Simulation summary

Formula, Symmetry, Case, Functional, Remark, Result, experimental value
nickeline (NiAs), "P6_3/mmc, No. 194", -, r2SCAN meta-GGA, -, volume 14.1 Å³/atom, volume 14.07 Å³/atom (diffraction)
Cs1 Cu1 Se3 Zr1, "Cmcm, No. 63", -, HSE06 hybrid DFT, -, theoretical least direct gap 1.03 eV; theoretical band gap with spin-orbit coupling 0.98 eV, -
Nb1 O1 Sc3, "Pm-3m, No. 221", -, r2SCAN meta-GGA, -, net moment 0.21 μB/atom, -
Cs1 In9 Ir2, "P6/mmm, No. 191", -, r2SCAN+rVV10, -, density 8.61 g/cm³; energy above competing phases -42 meV/atom; cohesive energy 3.63 eV/atom; states at Fermi level 0.15 per eV per atom, -
S2 Zr1, "P-3m1, No. 164", "temperature: 300, carriers: electrons, doping: 19", AMSET in r2SCAN with spin-orbit coupling, -, mobility of electrons at 300 K by AMSET 36 cm²/(V s); Seebeck coefficient with 10¹⁹ electrons per cm³ at 300 K by AMSET -336 μV/K; peak power factor with electrons at 300 K by AMSET 28.9 μW/(cm K²), "electron mobility 4.3 cm²/(V s) (C6 (CdI2 type), single crystal, 1.1e+18 carriers per cm³, in the basal plane, 298 K, Hall mobility, n-type)"
Ag1 As1 Ca1 O4, "Cmcm, No. 63", -, DD-r2SCANH with spin-orbit coupling, -, theoretical band gap 4.50 eV, -
La4 Nd4 O7 S4, "Cm, No. 8", (11-1) facet, r2SCAN meta-GGA, may be polar, surface energy 0.65 J/m2, -
GdScO3, Pnma, face: (1 0 1), "a learned potential, on slabs that it relaxed and DFT didn't", -, "mean surface energy of the equilibrium shape, from slabs that a learned potential relaxed and DFT didn't 1.58 J/m²; share of the equilibrium shape on its main form of face, from slabs that a learned potential relaxed and DFT didn't 57 %; flatness of the equilibrium shape, from slabs that a learned potential relaxed and DFT didn't 1; elongation of the equilibrium shape, from slabs that a learned potential relaxed and DFT didn't 1.07; sphericity of the equilibrium shape, from slabs that a learned potential relaxed and DFT didn't 0.933; share of the equilibrium shape on {101}, from slabs that a learned potential relaxed and DFT didn't 0.00 %", -
Bi1 O8 Pr2 V1, "I-4m2, No. 119", -, r2SCAN meta-GGA, -, energy of formation -2.58 eV/atom, -
ordered Sc0.5Al0.5N, "Pna2_1, No. 33", -, HSE06 hybrid DFT, -, theoretical band gap 4.24 eV, -
Tm2CoSi2, C2/m, -, r2SCAN meta-GGA, -, volume 17.9 Å³/atom, -
delta-phase Lu4Hf3O12, -, -, r2SCAN meta-GGA, -, volume 12.5 Å³/atom, -
ordered Cd0.2Zn0.8Te, "P3m1, No. 156", substitutional As on the Te site, "r2SCAN+rVV10, against HSE06's band edges", -, "defect's acceptor level, above the valence-band top 0.51 eV; defect's deepest level, from the nearer band edge 0.51 eV", -
Al40 In1 O96 Sc23, "C222, No. 21", -, HSE06 hybrid DFT, -, theoretical band gap with spin-orbit coupling 5.84 eV, -
Bi1 In2 Te1, "R-3m, No. 166", (10-17) facet, r2SCAN meta-GGA, -, surface energy 0.30 J/m2, -
Ni5 Si3 Y2, "Ibam, No. 72", compare: elements, DFT (PBEsol), -, volume in PBEsol 14.38 Å³ per atom; formation energy in PBEsol -0.764 eV per atom; largest moment on an atom in PBEsol 0.00 μB, -
double perovskite Ca2AlTaO6, -, -, "the study of doping limits (r2SCAN, against HSE06's band edges)", -, n-type doping limit below the conduction-band bottom 1.00 eV; p-type doping limit above the valence-band top 1.63 eV, -
Ca2MnO4, I41/acd, -, r2SCAN meta-GGA, -, energy of formation -2.82 eV/atom, -
CoSi4, I4/mmm, "(101) surface, no spin", DFT (PBEsol), -, work function 4.67 eV, -
Al31 As24 Re1 Sb8, "R3m, No. 160", -, r2SCAN+rVV10, -, shear modulus 40 GPa; Young's modulus 101 GPa, -
Hg1 La3, "Pm-3m, No. 221", -, r2SCAN meta-GGA, -, density 8.11 g/cm³; energy above competing phases 81 meV/atom; cohesive energy 3.31 eV/atom; states at Fermi level 1.23 per eV per atom, -
Cd2 Hg1 Se1 Te2, "Cmc2_1, No. 36", neutral missing Cd atom, r2SCAN+rVV10, -, change of the net moment by a vacancy 0.00 μB, -
As2 Sn2 Sr1, "R-3m, No. 166", -, r2SCAN+rVV10, -, energy of formation -0.66 eV/atom, -
ordered CdSn0.5Si0.5As2, "I-4, No. 82", substitutional In on the Sn site, a hydrogen-like model (on r2SCAN+rVV10's band mass), a hydrogen-like estimate, "defect's acceptor level, above the valence-band top 0.02 eV; defect's deepest level, from the nearer band edge 0.02 eV", -